According to WC, GaAl2As3 in P3m1 (+2.4% biaxial strain in the (0001) plane) has an E_strain of 12.61 meV atom⁻¹ and an average in-plane normal stress (+ tensile, − compressive) of 3.470 GPa.
According to PET-OMAD-S (machine-learned potential), S₅TeZn₆ in Cm, no. 8 has a bulk modulus B0 of 69 GPa.
According to DFT (r2SCAN), NbSiCSn in P3m1 has a mean density of states in a window of roughly ±0.4 eV centred on EF of 0.665 states/eV per atom.
According to DFT (PBE), MgO₂Zn in P4/mmm, no. 123 has a calculated Eg of 1.52 eV. In experiments on MgO2Zn (alloy, P63mc), the band gap is 4.5 eV (film).